Calculated properties

## rhombohedral AlScCO (R-3m, No. 166)
rSCAN results
remark: doubtful: it includes the strain energy of another functional's geometry
formation enthalpy: -1.98 eV atom⁻¹

## 4H-silver (P6_3/mmc, No. 194), uniaxial strain ∥ [11-20]: +2.4%, transverse dimensions constant
DFT (r2SCAN) results
density of states N(E) averaged over approximately E_F ± 0.2 eV: 0.269 states/eV per atom
⟨v_F⟩: 14.12 10⁵ m/s
strain energy E_s: 4.390 meV per atom
σ (uniaxial, tension positive): 3.189 GPa

## monoclinic ThAg2K2S4 (C2/m, No. 12), uniaxial strain ∥ [100]: +1.6%, transverse dimensions constant
hybrid DFT (HSE06) results
lowest zone-centre optic mode frequency (negative when imaginary): 56.21 cm^-1

## fcc copper, [110] axis strained uniaxially by -1%
MS-PBEl results
mean atomic volume: 11.3 Å³/atom
experiment: unstrained Cu (Fm-3m): volume = 11.81 Å³/atom (diffraction)